Calculated properties

vdW-DF-cx run on NaAg2 (Fd-3m, no. 227) finished: V/N = 20.5 Å^3/atom; vs lab value: volume = 20.72 Å³/atom (diffraction)
GGA-PBEsol run on CoNiSb6 (C2/m) finished: V/N = 23.7 Å^3/atom
MACE-MPA-0+D3(BJ) (machine-learned potential) run on ScInO3 (R3c, no. 161), external pressure of 6 GPa finished: V/N = 12.0 Å^3/atom
PET-MAD-S 1.6 (machine-learned potential) run on alpha-sodium disulfide (P-62m, no. 189), uniaxial strain ε = +3% along [11-20] finished: V/N = 22.6 Å^3/atom; vs lab value: unstrained NaS (R-3m): volume = 26.23 Å³/atom (diffraction)
GGA-PBEsol run on AgCuPdSn (F-43m) finished: V/N = 15.9 Å^3/atom
r²SCAN run on orthorhombic La-123, (001) in-plane biaxial strain of -1.5% finished: V/N = 13.5 Å^3/atom
PBE+D3 run on Hg4SeTe3 (P-43m) finished: V/N = 33.8 Å^3/atom
GGA-PBEsol run on tetranickel nitride (P-43m, no. 215), (001) in-plane biaxial strain of -1% finished: V/N = 10.3 Å^3/atom
GGA-PBEsol run on Ag3Sb (Pm-3m, no. 221) finished: V/N = 18.6 Å^3/atom; vs lab value: Ag3Sb (Pmm2): volume = 18.93 Å³/atom (diffraction)
GGA-PBEsol run on Pb3Sn2S2Se3 (R3m, no. 160) finished: V/N = 26.4 Å^3/atom
PET-OMat-S (machine-learned potential) run on NiIn3 (Immm) finished: V/N = 21.8 Å^3/atom
MACE-MPA-0 (machine-learned potential) run on MnIn2TiO6 (P-6m2) finished: V/N = 12.6 Å^3/atom